## LaFeSi (P4/nmm), +3% biaxial strain in the (100) plane
MN15-L results
DOS within ~0.2 eV of EF: 0.931 states/eV per atom

## ordered Zr₀.₅Ti₀.₅N (C2/m, no. 12), uniaxial strain ∥ [100]: -4.5%
GGA-PBEsol results
DOS within ~0.2 eV of EF: 0.368 states/eV per atom
strain energy Es: 25.18 meV atom⁻¹
applied uniaxial stress (σ > 0 for tension): -16.42 GPa

## C11b Cr₂Al (I4/mmm, no. 139), at 6 gigapascals
HSEsol results
DOS within ~0.2 eV of EF: 0.457 states/eV per atom
Fermi velocity averaged over the Fermi surface: 5.038 10⁵ m/s

## plutonium monoselenide (Pm3̄m, no. 221)
r²SCAN results
DOS within ~0.2 eV of EF: 0.751 states/eV per atom
Fermi velocity averaged over the Fermi surface: 2.267 10⁵ m/s
DOS spin polarization near EF: 99.69 %
largest atomic spin magnetic moment: 5.403 μB

## MgAuP (P6₃/mmc, no. 194), at 12 gigapascals
GGA-PBEsol results
DOS within ~0.2 eV of EF: 0.141 states/eV per atom

## Cu3Au-type PdCu₃, [001] axis strained by +2%, remaining dimensions unchanged
GGA-PBEsol results
DOS within ~0.2 eV of EF: 0.388 states/eV per atom
Fermi velocity averaged over the Fermi surface: 6.813 10⁵ m/s
strain energy Es: 3.042 meV atom⁻¹
applied uniaxial stress (σ > 0 for tension): 4.268 GPa

## AlB2-type CrB2 (P6/mmm)
HSE results
DOS within ~0.2 eV of EF: 0.172 states/eV per atom
DOS spin polarization near EF: 6.61 %
isotropic shear modulus μ (Hill approximation): 212.3 GPa
VRH Young's modulus: 485.6 GPa
single-crystal elastic constant C11: 637.8 GPa
single-crystal elastic constant C12: 93.95 GPa
lab value: shear modulus 175 GPa (single crystal, 300 K, rectangular parallelepiped resonance), Young's modulus 540 GPa, C11 583.7 GPa (single crystal, 300 K, rectangular parallelepiped resonance), C12 117.3 GPa (single crystal, 300 K, rectangular parallelepiped resonance)

## HfTi₂Te₆ (P3̄1m, no. 162), biaxially strained by +2.4% in the (0001) plane
r2SCAN+rVV10 results
remark: doubtful: the average over energy may be far from the value at the Fermi level itself, and can even change the other way
DOS within ~0.2 eV of EF: 0.428 states/eV per atom

## ordered SrIn₀.₇₅Al₀.₂₅ (Pmm2, no. 25), under +1.2% shear between [100] and [001]
SCAN results
DOS within ~0.2 eV of EF: 0.550 states/eV per atom

## La₂Ni₄InSi₃ (P4̄m2, no. 115), uniaxial strain ∥ [100]: -1.5%
r²SCAN results
DOS within ~0.2 eV of EF: 0.656 states/eV per atom
strain energy Es: 1.721 meV atom⁻¹
applied uniaxial stress (σ > 0 for tension): -1.953 GPa

## NbFeBC (P4/nmm, no. 129), in the HfFeBC lattice
GGA-PBEsol results
DOS within ~0.2 eV of EF: 0.479 states/eV per atom
DOS spin polarization near EF: -0.65 %
largest atomic spin magnetic moment: 1.698 μB
magnetocrystalline anisotropy energy (positive for an easy axis): 0.100 meV atom⁻¹
magnetocrystalline anisotropy energy per unit volume (positive values favor an easy axis): 1.552 MJ/m³
local orbital moment on the most magnetic species: 0.042 μB

## Pt5Sn2 (P4/mmm)
SCAN results
DOS within ~0.2 eV of EF: 0.197 states/eV per atom

## SrPd₂In (Pmma, no. 51)
GGA-PBEsol results
DOS within ~0.2 eV of EF: 0.416 states/eV per atom
energy difference ΔE with respect to the P63/mmc phase: 21.42 meV atom⁻¹

## V₃C (Cmcm, no. 63)
GGA-PBEsol results
DOS within ~0.2 eV of EF: 0.542 states/eV per atom

## tantalum monoboride (Fm3̄m, no. 225)
LDA results
DOS within ~0.2 eV of EF: 0.187 states/eV per atom
Fermi velocity averaged over the Fermi surface: 6.219 10⁵ m/s

## NbAu (P4/mmm, no. 123), biaxially strained by -1% in the (001) plane
rSCAN results
DOS within ~0.2 eV of EF: 0.814 states/eV per atom
Fermi velocity averaged over the Fermi surface: 5.600 10⁵ m/s